DFT results

In experiments on LiTe0.5S1.5 (P21/c), the optical gap is 1.95 eV (at an unstated temperature, from the optical absorption spectrum). Within HSE06, ordered LiTe0.5S1.5 (No. 14) is found to have a calculated least direct gap of 1.65 eV. Within HSE06, OsSn (No. 198) is found to have a calculated least direct gap of 0.67 eV. Within HSE06, ordered MgGe0.5Si0.5N2 (No. 82) is found to have a calculated least direct gap of 4.88 eV and a calculated band gap with spin-orbit coupling of 4.78 eV. Experimentally, AgGaO2 (3-layer polytype, R-3m) has a band gap of 2.5 eV (powder, diffuse reflectance). Experimentally, AgGaO2 (Pna21) has a band gap of 2.19 eV (powder). Within HSE06, 2H-AgGaO2 is found to have a calculated least direct gap of 3.47 eV and a calculated band gap with spin-orbit coupling of 2.08 eV. Within r2SCAN+U, FeAsO4 (No. 62) is found to have a calculated least direct gap of 2.49 eV and a calculated band gap with spin-orbit coupling of 2.42 eV. Within r2SCAN, PbZnIn2O6 (No. 146) is found to have a calculated least direct gap of 0.90 eV. Measurements on BaCrO4 (Pnma) find a band gap of 2.6 eV. Within HSE06, BaCrO4 (No. 62) is found to have a calculated least direct gap of 4.41 eV. Measurements on BeGeN2 (Pmc21) find a band gap of 4.9 eV (powder, diffuse reflectance). Within HSE06, BeGeN2 (C222) is found to have a calculated least direct gap of 4.46 eV.